Calculated properties

face-centered cubic platinum by r2SCAN => incompressibility 272 GPa; vs experiment: bulk modulus 277 GPa (equation of state from compression to 100 GPa)